Li2PbTeO6 in R3 by DFT-PBE (remark: without LO-TO splitting) => highest phonon wavenumber at q = 0 (without LO–TO splitting) 664 1/cm
orthorhombic GeSi in #40, +0.8% uniaxial strain along [100] by PET-MAD-S 1.6 (machine-learned potential) (remark: without LO-TO splitting) => highest phonon wavenumber at q = 0 (without LO–TO splitting) 470 1/cm; vs observed: Si0.5Ge0.5 (diamond-type random alloy, Fd-3m): highest zone-centre phonon 490 cm⁻¹ (film, 300 K, Raman scattering)